DFT results

## tetragonal Ag$_3$CuAl$_3$ (#107)
r2SCAN+rVV10 results
electronic density of states near the Fermi level (within about 0.2 eV): 0.241 states/eV per atom

## orthorhombic diantimony triselenide, 2D form, 1 layer
HSE06@PBE results
CBM depth below vacuum: 4.21 eV
experiment: Sb2Se3 (Pnma): electron affinity 4.15 eV

## monoclinic CoNiSi$_2$ (#4), (100) facet, 8.8 Å film
LDA results
remark: doubtful: it includes the strain energy of another functional's geometry
surface energy σ: 2.66 J/m2

## rhombohedral Ga$_8$NP$_7$ (#146), $\mathrm{Ga_{P}}^{×}$ center (site 3 of 3), 32-atom cell, from the pure elements
SG4 results
remark: doubtful: it includes the strain energy of another functional's geometry
formation energy: 1.01 eV

## orthorhombic Hf$_3$AlN (#63)
LDA results
formation energy per atom: -1.23 eV per atom

## NaN3 (R-3m), O substituting for N (4-fold site), 1 in 39
r²SCAN results
a-axis length: 3.604 Å
c-axis length: 15.26 Å
per-atom volume change ΔV/V$_0$: -0.284 %

## TaNb5W2 (I4/mmm), (100) surface, 11.4 Å film
HISS results
calculated band gap E$_g$: 0.00 eV

## rhombohedral ScVO$_3$ (#148), (11$\bar{2}$0) facet, 10.3 Å film
HSE06 results
remark: doubtful: it includes the strain energy of another functional's geometry
surface energy σ: 1.67 J/m2

## monoclinic InSb$_5$Se$_4$Te$_5$ (#8), 2D form, 2 layers
r2SCAN+D3(BJ) results
direction-averaged hole mass m$_h$ (harmonic mean): 0.424 mₑ

## tetragonal Cs$_2$IrClBr$_5$ (#107), (100) facet, 14.7 Å film
r2SCAN+D3(BJ)-ATM results
IP: 6.13 eV

## Co6Ge2Si (P-62m)
PBEsol results
electronic density of states near the Fermi level (within about 0.4 eV): 1.261 states/eV per atom
spin polarisation of the electronic states near the Fermi level: -50.46 %
maximum local spin moment: 0.938 μ_B

## LaSF (P4/nmm), P substituting for S, 1 in 8
PBEsol0 results
calculated maximum bandgap in the neighbourhood of the Fermi energy: 1.715 eV
calculated energy separation between the highest filled and lowest empty states: 1.715 eV
net spin magnetization integrated over the cell: 1 μ_B
maximum local spin moment: 0.622 μ_B
experiment: undoped LaSF (P4/nmm): band gap 2.71 eV (powder, diffuse reflectance)

## tetragonal CdZn$_2$Se$_3$ (#119), $\mathrm{Zn_{i}}^{×}$ center, 30-atom cell, from the pure elements
r²SCAN results
formation energy: 2.59 eV

## orthorhombic RbKMn$_2$Cl$_6$ (#65)
PBEsol+SOC results
maximum local spin moment: 4.457 μ_B
maximum on-site orbital magnetic moment (absolute value): 0.003 μ_B

## hexagonal ZrCoZn (#189)
OFR2 results
electronic density of states near the Fermi level (within about 0.4 eV): 0.855 states/eV per atom

## V4WRu, (110) film, about 8 Å thick, with Os for the outermost Ru
PBEsol results
workfunction: 4.84 eV